{"compound": "LiNbO3-type MnSnO3", "system": "Bi replacing Sn, substitution level 1/8", "method": "r2SCAN meta-GGA", "remark": "doubtful: it includes the strain energy of another functional's geometry", "substitution energy [eV]": 2.32}
{"compound": "ordered WS0.5Se1.5", "space_group": "P3m1", "system": "Bi replacing W (next to 3 S and 3 Se), substitution level 1/8", "method": "r2SCAN+D3(BJ)", "net spin moment of the cell [μB]": 1, "largest spin moment on one atom [μB]": 0.224}
{"compound": "ilmenite-type LiNbO3", "space_group": "R-3", "system": "(0001)-oriented surface, 14.2 Å slab", "method": "GGA-PBEsol", "surface energy [J/m²]": 0.28}
{"compound": "PdPtS2", "system": "thin film exposing the (100) face, ~9 Å slab cut parallel to the {101} planes of the tetragonal parent structure", "method": "GGA-PBE", "electron affinity [eV]": 5.22}
{"compound": "gamma-SnF2", "space_group": "P4_12_12", "system": "(1 0 1)-oriented surface, 8.6 Å slab", "method": "DFT-LDA", "electron affinity [eV]": 2.80}
{"compound": "TiSiO4", "space_group": "Pnc2", "system": "V substituting for Ti, 1 in 4", "method": "AM05+U", "net spin moment of the cell [μB]": 0.999, "largest spin moment on one atom [μB]": 1.029}
{"compound": "ordered Ga0.25Al0.75As0.75Sb0.25", "space_group": "Cm", "system": "(0 1 0)-oriented surface, 4.1 Å slab", "method": "PBE0@PBE", "calculated band gap [eV]": 2.99}
{"compound": "MoCr2Ge6", "space_group": "C222", "system": "(0 0 1)-oriented surface, 13.4 Å slab", "method": "GGA-PBEsol", "remark": "doubtful: it includes the strain energy of another functional's geometry", "surface energy [J/m²]": 1.40}
{"compound": "ordered WS1.5Se0.5", "space_group": "Pm", "system": "ultrathin sheet, 3-layer", "method": "DFT-LDA", "remark": "doubtful", "electron affinity [eV]": 4.48}
{"compound": "PtNi2", "system": "(110) film, about 8 Å thick ({100} on the underlying cubic axes), with Fe for the outermost Pt", "method": "GGA-PBEsol", "mean distance to the nearest neighbour [Å]": 2.394, "height between the outermost atoms [Å]": 5.354, "distance from a replaced site to the nearest atom of the rest of the film [Å]": 2.485}
{"compound": "zinc blende MgSe", "method": "PBE+D3", "volume [Å³ per atom]": 26.0}
{"compound": "HfZrTiSnS8", "system": "ultrathin sheet", "method": "GLLB-SC", "mean electron mass [electron masses]": 0.44}
{"compound": "Cu3Ni", "system": "thin film exposing the (111) face, roughly 8 angstroms thick", "method": "GGA-PBE", "work function [eV]": 4.87}
{"compound": "TeSe5", "space_group": "C2", "method": "r2SCAN+D3(BJ)", "hole mass (harmonic mean over directions) [m_e]": 0.327, "shear modulus (Hill average) [GPa]": 10.59, "Young's modulus (Hill average) [GPa]": 26.82, "energy of mixing from Te and Se in the P3121 structure [meV/atom]": -1.797, "Poisson's ratio (Hill average)": 0.267, "longitudinal speed of sound in a polycrystal [km/s]": 2.551}
{"compound": "AgO", "space_group": "P4_2/mmc", "method": "PBE+D4", "density of states within about 0.4 eV of the Fermi level [states/eV per atom]": 0.489}
{"compound": "zinc blende CdO", "system": "(1 1 0)-oriented surface, 7.1 Å slab", "method": "HSE06 hybrid DFT", "ionization potential [eV]": 6.57}
{"compound": "Al2NP", "space_group": "R3m", "method": "HSE06 hybrid DFT", "calculated smallest direct gap [eV]": 0.223}
{"compound": "zinc-blende AlAs", "space_group": "F-43m", "system": "neutral As interstitial, 54-atom cell", "method": "GGA-PBE", "calculated widest gap near the Fermi level [eV]": 0.612, "calculated gap between filled and empty levels [eV]": 0.000, "expt.": "undoped AlAs (cubic, F-43m): band gap 2.16 eV (indirect)"}
{"compound": "ordered In0.5Al0.5N", "space_group": "Pmn2_1", "system": "(1 0 0)-oriented surface, 6.6 Å slab", "method": "PET-MAD-S 1.6 (machine-learned potential)", "surface energy [J/m²]": 1.66}
{"compound": "alpha-NaAlO2", "space_group": "R-3m", "system": "neutral O vacancy, under +1.2% of biaxial strain in the (0001) plane (on the ordered crystal's own axes), 28-atom cell, from the pure elements", "method": "RPBE", "remark": "doubtful: it includes the strain energy of another functional's geometry", "defect formation energy [eV]": 6.31}
{"compound": "ordered Si2.5Ge0.5N4", "space_group": "I-4", "method": "MACE-MPA-0 (machine-learned potential)", "energy of mixing from Ge3N4 and Si3N4 in the I-43d structure [meV/atom]": 11.38}
{"compound": "SiPBr", "space_group": "C2", "method": "DFT-LDA", "remark": "doubtful: it relaxed to a cell whose proportions differ from the given one's by over 8%", "volume [Å³ per atom]": 24.2}
{"compound": "Sn3SSe5", "space_group": "P3m1", "system": "As replacing Se (site 5 of 5), substitution level 1/20", "method": "PBE+D3(BJ)", "remark": "doubtful", "calculated widest gap near the Fermi level [eV]": 0.253, "expt.": "undoped Sn3SSe5 (alloy, P-3m1): optical gap 1.41 eV (300 K, piezoreflectance)"}
{"compound": "spinel Co3O4", "system": "neutral Co vacancy (6-fold site), supercell size: 28 atoms, chemical potential limit: Co-rich", "method": "MS2", "remark": "doubtful: it includes the strain energy of another functional's geometry", "defect formation energy [eV]": 5.46}
{"compound": "Ag5Pb2O6", "space_group": "P-31m", "system": "neutral Ag-on-Pb antisite defect, 26-atom simulation cell", "method": "r2SCAN meta-GGA", "density of states within about 0.4 eV of the Fermi level [states/eV per atom]": 0.145}
{"compound": "Ge5CP6", "system": "ultrathin sheet", "method": "GGA-PBEsol", "lattice constant a [Å]": 3.505, "lattice constant b [Å]": 10.60, "mean distance to the nearest neighbour [Å]": 2.205, "height between the outermost atoms [Å]": 4.371, "mean distance from C to its 4 nearest neighbours [Å]": 2.011}
{"compound": "Pb2SSe", "space_group": "R-3m", "system": "(11-20) surface, 6.4 Å film", "method": "GGA-PBEsol", "surface energy [J/m²]": 0.61}
{"compound": "Fe5Co4Ni", "space_group": "P4/mmm", "system": "(1 1 0)-oriented surface, 5.9 Å slab", "method": "WC", "work function [eV]": 4.67}
{"compound": "ordered In0.5Ga0.5Se0.5Te0.5", "space_group": "R3m", "system": "ultrathin sheet, 1L", "method": "r2SCAN meta-GGA", "remark": "doubtful", "electron affinity [eV]": 3.99}
{"compound": "NaH", "space_group": "I4/mmm", "system": "neutral O interstitial, 32-atom simulation cell, +1% equibiaxial strain parallel to (001)", "method": "HSE06@PBE", "calculated widest gap near the Fermi level [eV]": 4.735, "calculated gap between filled and empty levels [eV]": 4.735}
{"compound": "RuOs3GeSn3", "space_group": "P1", "method": "GGA-PBEsol", "volume [Å³ per atom]": 16.5}
{"compound": "Sn2GeSeTe2", "space_group": "P3m1", "system": "neutral Ge vacancy, 24-atom simulation cell", "method": "DFT-LDA", "calculated gap between filled and empty levels [eV]": 0.000}